Calculated properties

| formula | symmetry | case | experiment | functional | remark | result |
|---|---|---|---|---|---|---|
| Cr4ZrVC4 | C2/m, #12 | - | - | r2SCAN | doubtful: it includes the strain energy of another functional's geometry | formation energy from the elements -0.17 eV per atom |
| ordered ZnS0.5Te0.5 | P3m1, #156 | - | - | PBEsol | - | a-axis length 4.044 Å; lattice parameter c 19.87 Å; density 5.142 g/cc; mean nearest-neighbor separation 2.413 Å |
| YBi2O4Cl | P4/mmm, #123 | - | optical gap 2.5 eV (from a Tauc plot that assumes an indirect gap, at an unstated temperature, by diffuse reflectance, on a powder) | LDA | - | calculated bandgap 1.28 eV |
| RuNiAl2 | P4/mmm | +1.5% shear strain between [100] and [001] | - | TPSS | - | calculated bandgap 0.00 eV |
| Pb4Zr2Sb2O13 | Imm2, #44 | at 9 GPa | - | HSE06@PBE | - | calculated direct gap E_g,dir 3.452 eV |
| PZT 50/50 | P4/mmm, #123 | - | - | PBE | - | mean atomic volume 13.8 Å^3/atom |
| shandite (Ni3Pb2S2) | - | +2% biaxial strain in the (0001) plane | unstrained Ni3Pb2S2 (R-3m): volume 17.51 Å³/atom (diffraction) | r2SCAN | - | mean atomic volume 18.2 Å^3/atom |
| PtPd2NiSi2 | P-4m2, #115 | - | - | PET-OMat-S (machine-learned potential) | without LO-TO splitting | highest optical phonon frequency at Γ 358 cm⁻¹ |
| BaCa2Bi2 | P-3m1, #164 | - | - | PBE | - | hole effective mass m_h* harmonically averaged over directions 0.354 mₑ |
| PbPd2O3 | Cmmm | at 8 GPa | - | r2SCAN | - | mean atomic volume 13.5 Å^3/atom |
| Pb3WS6 | Fm-3m, #225 | - | - | WC | doubtful | density of electronic states g(E) within roughly 0.2 eV on either side of the Fermi level 0.287 states/eV per atom |
| benitoite-type barium zirconium silicate | - | -4.5% biaxial strain in the (0001) plane | unstrained BaZrSi3O9 (bazirite, P-6c2): a = 6.755, c = 9.98 Å (synthetic), density 3.82 g/cm³ (given as specific gravity) | PBE | - | a-axis length 6.539 Å; lattice parameter c 10.54 Å; density 3.886 g/cc; mean nearest-neighbor separation 1.736 Å; shortest O–neighbor distance in the first coordination shell 1.623 Å; distance from O to its farthest first-shell neighbor 1.643 Å |
| SnSSe | - | atomically thin sheet | - | PBE | doubtful | ionization energy 6.76 eV |
| ordered W0.8Mo0.2 | C2/m, #12 | +2.4% biaxial strain in the (100) plane, other dimensions held | - | PET-OMat-S (machine-learned potential) | - | E(ε) − E(0) 35.80 meV atom⁻¹; mean biaxial stress (tension positive) 14.04 GPa |
| KNbH3 | Pm-3m, #221 | +1% biaxial strain in the (111) plane | - | PBE | - | lowest zone-centre optic mode frequency (negative when imaginary) 170.4 cm⁻¹ |
| antimony trisulfide | R-3m, #166 | - | Sb2S3 (Pnma): volume 24.41 Å³/atom (diffraction) | PET-MAD-S 1.6+D3(BJ) (machine-learned potential) | - | mean atomic volume 24.0 Å^3/atom |